Computed values

Crystal & Symmetry & System & experiment & Functional & Remark & Result \\
\hline
CoGeNiSi & Pmn21 & uniaxial [010] strain of +2.4%, laterally clamped & - & DFT (PBE) & - & DOS near EF (about ±0.2 eV) 0.426 states/eV per atom; strain energy per atom 5.602 meV/atom; uniaxial normal stress (compression negative) 5.614 GPa \\
AlB5N6 & P3m1 & - & - & GW (G₀W₀@PBE) & - & calculated VBM–CBM gap 4.84 eV \\
ClPW & P-6m2 & - & - & optB88-vdW & - & DOS near EF (about ±0.2 eV) 0.641 states/eV per atom \\
Nb2TiVS8 & Cm & - & - & DFT (PBE) & - & DOS near EF (about ±0.4 eV) 0.456 states/eV per atom; spin polarization P close to the Fermi level 18.92 %; largest atomic spin magnetic moment 0.842 μB \\
Mo3Te8W & Pmm2 & ε_biax = +1.6% in the (010) plane & - & rev-vdW-DF2 & - & reciprocal of the direction-averaged inverse hole effective mass 1.308 m₀; half-trace of the in-plane stress tensor (compression negative) 2.288 GPa \\
Mo3W & P2/m & - & - & DFT (PBE) & - & DOS near EF (about ±0.4 eV) 0.611 states/eV per atom \\
TiTaGe2 & Cmmm & at 5 GPa & - & r2SCAN meta-GGA & - & DOS near EF (about ±0.2 eV) 0.507 states/eV per atom \\
weberite-type AlF7Na2Ni & - & - & - & r2SCAN meta-GGA & doubtful: it includes the strain energy of another functional's geometry & E_form -3.14 eV/atom \\
A15 SbTi3 & - & - & a = 5.223 Å (polycrystal, 295 K, powder X-ray diffraction) & DFT (PBE) & - & a 5.217 angstrom; density 6.205 g/cm^3; mean NN distance 2.686 angstrom; min. Sb–1NN distance 2.917 angstrom; distance from Sb to its farthest first-shell neighbor 2.917 angstrom \\
MoSe4W & P-6m2 & under biaxial strain of +3% in the (0001) plane, other dimensions fixed & - & PET-MAD-S 1.6+D3(BJ) (machine-learned potential) & without LO-TO splitting & highest Γ-point phonon frequency 342 cm^-1 \\
ClCsI2Sn & Pmmm & uniaxial strain ε = -1% along [010] & - & PBE+D3(BJ) & - & me* 0.82 m₀ \\
In2SSe & R3m & - & - & PBEsol+D3(BJ) & - & bulk modulus K 36 GPa \\
GaN (gallium mononitride) & - & ε_biax = +2.4% in the (11-20) plane & unstrained GaN (P63mc): volume 11.52 Å³/atom (diffraction) & DFT (PBEsol) & - & atomic volume 11.8 A^3/atom \\
Bi2Ni & C2/m & ε_biax = -0.8% in the (001) plane & - & SevenNet-0 (machine-learned potential) & - & atomic volume 23.8 A^3/atom \\
Co6PtNi & P-6m2 & - & - & SevenNet-l3i5 (machine-learned potential) & - & isotropic shear modulus μ (Hill approximation) 70.32 GPa; E_Hill 187.4 GPa; elastic stiffness constant C11 289.6 GPa; elastic stiffness constant C12 167.4 GPa; elastic stiffness constant C13 94.93 GPa; elastic stiffness constant C33 382.2 GPa \\
PtSe4Ti & P2/m & constrained to the TiPtS4 lattice & - & DFT-LDA & doubtful & DOS near EF (about ±0.2 eV) 0.279 states/eV per atom \\
CaHf8O24Sr7 & Pm-3m & - & - & MACE-MPA-0 (machine-learned potential) & - & E_form -3.51 eV/atom \\
Au2NiPdSi4 & Pm & - & - & MACE-MPA-0 (machine-learned potential) & - & bulk modulus K 120 GPa \\
TiAl (titanium monoaluminide) & P4/nmm & uniaxial strain ε = -1% along [100] & - & r2SCAN meta-GGA & without LO-TO splitting & highest Γ-point phonon frequency 292 cm^-1 \\
NbO10PTa2 & Pmm2 & constrained to the Ta2NbVO10 lattice & - & PBE0 & - & calculated VBM–CBM gap 2.44 eV \\
GeOS4Ta3 & P-6m2 & - & - & PET-OMat-S (machine-learned potential) & - & softest optical mode frequency at q = 0 (negative if unstable) 37.62 cm^-1 \\
AlC2Cr4Sn & P-6m2 & - & - & DFT (PBEsol) & - & E_form -0.09 eV/atom \\
Ba2O9SrTi3 & Cm & ε_biax = -1% in the (001) plane & - & rigid-ion Morse (force field) & doubtful & strain energy per atom 3.046 meV/atom; half-trace of the in-plane stress tensor (compression negative) -3.952 GPa \\
CrMnNb2P2 & Pmn21 & under +4.5% shear between [100] and [010] & - & DFT (PBEsol) & - & mean NN distance 2.357 angstrom; min. Mn–1NN distance 2.275 angstrom; distance from Mn to its farthest first-shell neighbor 2.928 angstrom \\